First-principles data

| Compound | Space group | System | Functional | Remark | Result | experiment |
|---|---|---|---|---|---|---|
| KRb3Pd2H4 | Amm2 | - | MACE-MPA-0 (machine-learned potential) | - | volume per atom 23 Å^3/atom | - |
| Cs$_3$AuC$_4$N$_4$ | R3c | - | vdW-DF3-opt2 | - | electron effective mass 1.56 m_0 | - |
| 1T-tantalum diselenide | - | [1$\bar{1}$00] axis strained uniaxially by +1% | rVV10 | - | minimum optical phonon frequency ω$_{min}$ at the Γ point (imaginary modes negative) 136.7 cm-1 | - |
| ZnPd$_5$As | P4/mmm | - | PBEsol+SOC | - | density of electronic states g(E) within roughly 0.2 eV on either side of the Fermi level 0.442 states/eV per atom | - |
| Sr4Pt | P2/m | - | DFT-r2SCAN | without LO-TO splitting | highest phonon wavenumber at q = 0 (without LO–TO splitting) 135 cm-1 | - |
| ZrAg$_2$In | F$\bar{4}$3m | - | DFT-PBEsol | - | elastic stiffness constant C$_{44}$ 60.84 GPa; polarization-averaged intraband plasma energy 4.340 eV; ρ$_{0λ}$ averaged over transport directions 14.21 10⁻¹⁶ Ω m²; Poisson's ratio (Voigt–Reuss–Hill average) 0.381 | - |
| KAs3 | I4/mcm | - | DFT (LDA) | - | calculated VBM–CBM gap 0.0 eV | - |
| Hf$_4$AsGaN$_2$ | P$\bar{6}$m2 | at the lattice parameters of Hf$_4$AuGaN$_2$ | DFT (LDA) | - | density of electronic states g(E) within roughly 0.2 eV on either side of the Fermi level 0.373 states/eV per atom | - |
| Mg6AgZn | I4/mmm | - | PET-OMat-S (machine-learned potential) | - | Voigt–Reuss–Hill shear modulus 19.04 GPa; E$_{VRH}$ 49.37 GPa; elastic stiffness constant C$_{11}$ 77.16 GPa; elastic stiffness constant C$_{12}$ 13.46 GPa; elastic stiffness constant C$_{13}$ 35.88 GPa; elastic stiffness constant C$_{33}$ 43.32 GPa | - |
| W2Al | I4/mmm | on the lattice of V2Al | DFT-HSE06 | - | minimum optical phonon frequency ω$_{min}$ at the Γ point (imaginary modes negative) 162.3 cm-1 | - |
| Fe$_3$Al$_2$Pb | P$\bar{6}$m2 | - | MACE-MPA-0 (machine-learned potential) | - | volume per atom 17 Å^3/atom | - |
| strontium zinc oxide | R$\bar{3}$m | at 3 GPa | r2SCAN+D3(BJ) | - | volume per atom 18 Å^3/atom | SrZnO2 (Pnma) at ambient pressure: volume 13.90 Å³/atom (diffraction) |
| Sc$_6$BiAs$_2$Se$_3$ | C2/m | - | PET-OMat-S (machine-learned potential) | - | ΔE$_f$ -1.4 eV/atom | - |
| MgZrAuAg | F-43m | - | DFT-PBEsol | - | elastic stiffness constant C$_{44}$ 60.52 GPa; Poisson's ratio (Voigt–Reuss–Hill average) 0.352; polycrystalline longitudinal elastic wave velocity v$_l$ 4.220 km/s; isotropic aggregate V$_S$ 2.018 km/s; Θ$_D$ (elastic) 256.2 K | - |
| SrHfPt$_2$ | P4/mmm | - | HISS | - | density of electronic states g(E) within roughly 0.2 eV on either side of the Fermi level 0.407 states/eV per atom; avg. Fermi velocity v$_F$ 5.836 10⁵ m/s; Voigt–Reuss–Hill shear modulus 41.97 GPa; E$_{VRH}$ 110.2 GPa; elastic stiffness constant C$_{11}$ 171.4 GPa; elastic stiffness constant C$_{12}$ 73.50 GPa | - |
| CdFe$_2$SiP | I4mm | - | vdW-DF-cx | doubtful: it includes the strain energy of another functional's geometry | ΔE$_f$ -0.3 eV/atom | - |
| Ba$_2$SrS$_3$ | P$\bar{3}$m1 | - | DFT (LDA) | - | hole eff. mass (directional harmonic avg.) 0.489 m_0 | - |
| Sr$_2$CdI$_6$ | P$\bar{3}$1m | at 1.5 GPa | r2SCAN+D3(BJ) | - | calculated VBM–CBM gap 2.7 eV | - |
| SnPt2Se6 | C2/m | - | rVV10 | doubtful: the gap is so narrow that the bands may be inverted | hole eff. mass (directional harmonic avg.) 0.307 m_0 | - |
| Rb$_2$NaRhI$_6$ | P$\bar{3}$m1 | - | r2SCAN+D3(BJ) | - | ΔE$_f$ -1.3 eV/atom | - |
| Ruddlesden-Popper barium orthostannate | I4/mmm | ε$_{biax}$ = -1.6% in the (001) plane | DFT-r2SCAN | - | volume per atom 16 Å^3/atom | unstrained Ba2SnO4 (I4/mmm): volume 16.17 Å³/atom (diffraction) |
| RbAuF6 | R-3m | - | CAM-B3LYP | - | volume per atom 17 Å^3/atom | - |
| SnSi$_5$ | Imm2 | - | GW (G0W0 from r2SCAN) | - | calculated minimum direct band gap 1.171 eV | - |
| molybdenum diboride | I4$_1$/amd | - | LAK | - | density of electronic states g(E) within roughly 0.2 eV on either side of the Fermi level 0.420 states/eV per atom | - |